WMoSe4 (P-6m2) by r2SCAN+rVV10 → volume 21 Å³ per atom
antiperovskite AlMn3N (Pm-3m) by PBEsol → volume 10 Å³ per atom
O2Zr (P42/nmc), [110] axis strained uniaxially by +2% by PET-OMat-S (machine-learned potential) → volume 12 Å³ per atom [expt.: unstrained O2Zr (P42/nmc): volume = 11.13 Å³/atom (diffraction)]
CSi7 (R3) by PET-OMat-S (machine-learned potential) → volume 16 Å³ per atom
Ge2SiTa (P-4m2) by r2SCAN → volume 23 Å³ per atom
La2O6RuSc (P4/mmm) by PBEsol → volume 12 Å³ per atom
CaO2STi (P4/mmm) by MACE-MPA-0 (machine-learned potential) → volume 15 Å³ per atom
Sr2CrReO6 (Fm-3m), -3% biaxial strain in the (111) plane by PBE (remark: doubtful) → volume 12 Å³ per atom
Sn2CSi (P3m1), at 4.5 GPa by PBE → volume 21 Å³ per atom
Al2AsGa2N3 (Cm) by PET-OMAD-S (machine-learned potential) → volume 13 Å³ per atom
Se5Te (C2), +1.5% biaxial strain parallel to (010) by PET-OMAD-S (machine-learned potential) → volume 26 Å³ per atom
Mn2NNi2 (Cmmm), at a pressure of 12 GPa by MACE-MPA-0 (machine-learned potential) → volume 10 Å³ per atom
wurtzite GaP by WC → volume 21 Å³ per atom [expt.: GaP (F-43m): volume = 20.24 Å³/atom (diffraction)]
MnO6V2 (C2/m), at a pressure of 8 GPa by MACE-MPA-0 (machine-learned potential) → volume 11 Å³ per atom
NbO4V (I41md), ferromagnetic by PBEsol → volume 11 Å³ per atom
CdCu2O4Sn (C2/m), +0.75% biaxial strain parallel to (001) by r2SCAN → volume 14 Å³ per atom
ordered Cd0.25Hg0.25Zn0.5S (Cm), -3.6% biaxial strain parallel to (010) by PET-OMat-S+D3(BJ) (machine-learned potential) → volume 22 Å³ per atom
B2 ClCs, -1.5% biaxial strain parallel to (111) by PBEsol → volume 33 Å³ per atom [expt.: unstrained ClCs (Pm-3m): volume = 34.84 Å³/atom (diffraction)]
AlGaNP (P3m1), [11-20] axis strained uniaxially by -2.4% by PBE → volume 16 Å³ per atom
ordered Na0.5Li0.5FeF3 (Amm2), ferromagnetic by vdW-DF-cx → volume 11 Å³ per atom
CaO4Zn3 (Amm2) by LDA → volume 13 Å³ per atom
CoO9Sr3Ta2 (C2) by PBE+U → volume 13 Å³ per atom
Fe2Co3Pt3 (P4mm) by PET-OMat-S (machine-learned potential) → volume 13 Å³ per atom
ordered Na0.5Li0.5TaO3 (R3) by PBEsol → volume 11 Å³ per atom